r2SCAN+U run on TlMn3O6 [C2/m, No. 12] finished: largest atomic moment = 3.33 μB, magnetisation = 0.00 T, lead of parallel spins over the best other order = -7.4 meV per magnetic atom
r²SCAN run on YbOsB4 [Cmmm] finished: largest atomic moment = 0.27 μB, magnetisation = 0.00 T, size of the spin polarisation at Fermi level = 0.0 %, lead of parallel spins over the best other order = -4 meV per magnetic atom
r²SCAN run on InSnBi7 [R-3m, No. 166] finished: computed band gap = 0.00 eV
r2SCAN+rVV10 run on RbFeTe2 [F222, No. 22] finished: energy of formation = -0.60 eV per atom
r2SCAN+U+rVV10 run on Na11Mn2I4Cl11 [I-4m2, No. 119] finished: net moment = 0.00 μB per atom
r²SCAN run on Ba2ThZrO6 [C2/m, No. 12] finished: computed band gap = 4.41 eV
r²SCAN run on Ca2FeCo2Ge5 [Ibam] finished: density = 6.20 g/cm³, energy above competing phases = 84 meV/atom, cohesive energy = 4.10 eV/atom, states at Fermi level = 0.33 per eV per atom
r²SCAN run on Sr4CaCu2Hg [I4/mcm] finished: net moment = 0.00 μB per atom
G0W0@r2SCAN run on LiInP2Se6 [P-31c, No. 163], start: r²SCAN finished: least direct gap by G0W0 from r2SCAN = 2.50 eV, excess of the least direct gap over the band gap by G0W0 from r2SCAN = 0.27 eV
r2SCAN+U run on Fe2VO4F2 [P4_2/mnm, No. 136] finished: volume = 10.6 Å³ per atom
r2SCAN+rVV10 run on barium hexafluorohafnate (BaHfF6) [P2_12_12, No. 18] finished: energy of formation = -4.06 eV per atom
HSE run on NaLiLu2O4 [I-4m2, No. 119] finished: volume = 12.4 Å³ per atom
GGA-PBEsol run on Pd8P [P-62m, No. 189] finished: net moment = 0.00 μB per atom
PBEsol, Reuss's bound at 300 K run on BaAg2GeS4 [I-42m, No. 121] finished: Reuss bulk modulus at 300 K by PBEsol = 47 GPa
r²SCAN run on ZnSi2S5 [C222, No. 21] finished: volume = 21.1 Å³ per atom
r²SCAN run on Cs2AgScF6 [Fm-3m, No. 225] finished: density = 4.90 g/cm³, energy above competing phases = -36 meV/atom, cohesive energy = 4.57 eV/atom
r2SCAN+rVV10 run on Fe3VS4 [P6_3mc, No. 186] finished: volume = 14.8 Å³ per atom
r²SCAN run on LiAgNi2F6 [Immm] finished: energy of formation = -2.19 eV per atom
r2SCAN+U run on Li2ZnSiO4 [I-42m] finished: volume = 10.0 Å³ per atom
r²SCAN run on rhodium silicide (RhSi) [Pnma, No. 62] finished: volume = 13.7 Å³ per atom [measured: RhSi (P21/c): volume 13.04 Å³/atom (diffraction)]
the learned potential PET-OMATPES run on Cs2KOsO6 [Fmm2, No. 42] finished: height above the crystal of the lowest other structure found, as a learned potential alone relaxes both = 1 meV per atom
r2SCANh run on LiBeB3N4 [R3m, No. 160] finished: energy of formation = -1.23 eV per atom
r²SCAN run on tungsten tetrachloride (WCl4) [Cmmm, No. 65] finished: largest atomic moment = 0.93 μB, magnetisation = 0.00 T, lead of parallel spins over the best other order = -87 meV per magnetic atom
r²SCAN run on KSi2O3N [P2_1, No. 4] finished: net moment = 0.00 μB per atom
r²SCAN run on Ca2RuTcO6 [P2_1/c, No. 14] finished: spin polarisation of a current along its best direction = 0.0 %, largest altermagnetic splitting = 0.00 eV, mean altermagnetic splitting = 0.000 eV, lead of the best altermagnetic order over the best other = -19.4 meV per magnetic atom
GGA-PBE run on Sc3BTe [Pm-3m, No. 221] finished: volume = 20.1 Å³ per atom
r²SCAN run on ZrAuCd [P-62m, No. 189] finished: volume = 19.9 Å³ per atom
GGA-PBE run on Cs3K2NaTe3 [Amm2, No. 38] finished: density = 3.61 g/cm³, energy above competing phases = 28 meV/atom, cohesive energy = 2.37 eV/atom
optB86b-vdW run on Cs2SrCaBr6 [C2/m, No. 12] finished: energy of formation = -2.07 eV per atom
r²SCAN run on Na2Cu7S8 [R-3m] finished: net moment = 0.00 μB per atom
HSE run on copper titanate (CuTiO3) [P4/nmm, No. 129] finished: computed band gap = 1.81 eV
r2SCAN+rVV10 run on Tl2TeCl4 [P4/mmm, No. 123] finished: density = 5.10 g/cm³, energy above competing phases = 76 meV/atom, cohesive energy = 2.72 eV/atom